Calculated properties

1. Hf2ZrSnS8 in No. 10, +2.4% equibiaxial strain in (001): PBE+D3(BJ) lattice constant a 6.456 angstrom, unit cell dimension b 3.709 angstrom, cell length c 11.38 angstrom, ρ 5.018 g cm⁻³, mean NN distance 2.567 angstrom, minimum first-shell distance around Hf 2.563 angstrom
2. Hf2ZrCN2 in No. 44, +1% equibiaxial strain in (001): DFT-LDA lattice constant a 3.234 angstrom, unit cell dimension b 4.565 angstrom, cell length c 9.560 angstrom, ρ 11.49 g cm⁻³, mean NN distance 2.249 angstrom, minimum first-shell distance around Zr 2.280 angstrom
3. cesium silver indium chloride double perovskite in No. 225: DFT (PBEsol) lattice constant a 10.38 angstrom, ρ 4.160 g cm⁻³, mean NN distance 2.773 angstrom; vs experiment: a = 10.47 Å (cubic double perovskite (elpasolite), 300 K, powder XRD)
4. LaTaSe4 in Cmc21, at 0.5 GPa: r2SCAN meta-GGA lattice constant a 5.034 angstrom, unit cell dimension b 17.69 angstrom, cell length c 7.108 angstrom, ρ 6.672 g cm⁻³, mean NN distance 2.588 angstrom, minimum first-shell distance around Ta 2.401 angstrom
5. Ba2SrTi3O9 in No. 8, +2.25% equibiaxial strain in (001): DFT (PBEsol) lattice constant a 5.749 angstrom, unit cell dimension b 17.19 angstrom, cell length c 3.890 angstrom, ρ 5.613 g cm⁻³, mean NN distance 2.050 angstrom, minimum first-shell distance around Ba 2.749 angstrom
6. CaZn2 in No. 74, external pressure of 3 GPa: DFT (PBEsol) lattice constant a 4.444 angstrom, unit cell dimension b 7.111 angstrom, cell length c 7.249 angstrom, ρ 4.954 g cm⁻³, mean NN distance 2.702 angstrom, minimum first-shell distance around Ca 3.027 angstrom; vs experiment: CaZn2 (Imma): a = 4.591, b = 7.337, c = 7.667 Å (on the paper's own axes)
7. Zr2InC MAX phase in No. 194, -2% [0001] uniaxial strain: r2SCAN meta-GGA lattice constant a 3.376 angstrom, cell length c 14.75 angstrom, ρ 7.055 g cm⁻³, mean NN distance 2.512 angstrom, minimum first-shell distance around In 3.139 angstrom, longest In bond length in the first coordination shell 3.376 angstrom; vs experiment: unstrained Zr2InC (MAX phase, P63/mmc): a = 3.34, c = 14.91 Å; unstrained Zr2InC (P63/mmc): density 7.1 g/cm³ (theoretical density from lattice parameters)
8. SiO2 (silica) in No. 46: DFT (PBEsol) lattice constant a 9.865 angstrom, unit cell dimension b 8.612 angstrom, cell length c 5.141 angstrom, ρ 1.827 g cm⁻³, mean NN distance 1.616 angstrom, minimum first-shell distance around O 1.609 angstrom; vs experiment: SiO2 (phase not stated): density 2.65 g/cm³ (crystalline)
9. wurtzite gallium arsenide, -1.2% equibiaxial strain in (0001): DFT (PBE) lattice constant a 4.001 angstrom, cell length c 6.700 angstrom, ρ 5.171 g cm⁻³, mean NN distance 2.464 angstrom, minimum first-shell distance around Ga 2.464 angstrom, longest Ga bond length in the first coordination shell 2.492 angstrom; vs experiment: unstrained GaAs (F-43m): density 5.32 g/cm³ (semi-insulating); unstrained GaAs (P63mc): a = 3.989, c = 6.564 Å (powder)
10. Fe6CoNi in Amm2, +0.5% biaxial strain in the (001) plane: DFT (PBEsol) lattice constant a 2.824 angstrom, unit cell dimension b 7.954 angstrom, cell length c 7.886 angstrom, ρ 8.488 g cm⁻³, mean NN distance 2.407 angstrom, minimum first-shell distance around Ni 2.414 angstrom
11. 24R-SiC in R3m: DFT-LDA lattice constant a 3.067 angstrom, cell length c 60.18 angstrom, ρ 3.259 g cm⁻³, mean NN distance 1.878 angstrom, minimum first-shell distance around C 1.877 angstrom, longest C bond length in the first coordination shell 1.886 angstrom; vs experiment: a = 3.08, c = 52.89 Å (21R); SiC (phase not stated): density 3.21 g/cm³ (platelets)
12. NaPSeTe in No. 156, external pressure of 4.5 GPa: DFT (PBEsol) lattice constant a 4.292 angstrom, cell length c 6.868 angstrom, ρ 3.949 g cm⁻³, mean NN distance 2.486 angstrom, minimum first-shell distance around Te 2.369 angstrom, longest Te bond length in the first coordination shell 2.369 angstrom
13. Ga2TeSe in P-6m2, at 2 GPa: PBE+D3(BJ) lattice constant a 3.889 angstrom, cell length c 15.67 angstrom, ρ 5.599 g cm⁻³, mean NN distance 2.488 angstrom, minimum first-shell distance around Se 2.504 angstrom, longest Se bond length in the first coordination shell 2.504 angstrom
14. Cu2Te (copper(I) telluride) in No. 225, external pressure of 6 GPa: DFT (PBE) lattice constant a 6.030 angstrom, ρ 7.718 g cm⁻³, mean NN distance 2.611 angstrom, minimum first-shell distance around Cu 2.611 angstrom, longest Cu bond length in the first coordination shell 2.611 angstrom, volume change -6.879 %; vs experiment: Cu2Te (fcc cubic, Fm-3m) at ambient pressure: a = 6.1 Å; Cu2Te (hexagonal, P6/mmm) at ambient pressure: density 7.27 g/cm³
15. kesterite-type Cu2HgSnSe4: DFT (PBE) lattice constant a 5.881 angstrom, cell length c 11.86 angstrom, ρ 6.173 g cm⁻³, mean NN distance 2.495 angstrom, minimum first-shell distance around Cu 2.431 angstrom, longest Cu bond length in the first coordination shell 2.453 angstrom; vs experiment: Cu2HgSnSe4 (tetragonal, I-42m): density 6.45 g/cm³ (experimental density)
16. LuOs3B2 in No. 191: DFT (PBEsol) lattice constant a 5.472 angstrom, cell length c 2.996 angstrom, ρ 16.40 g cm⁻³, mean NN distance 2.314 angstrom; vs experiment: a = 5.455, c = 3.064 Å (diffraction)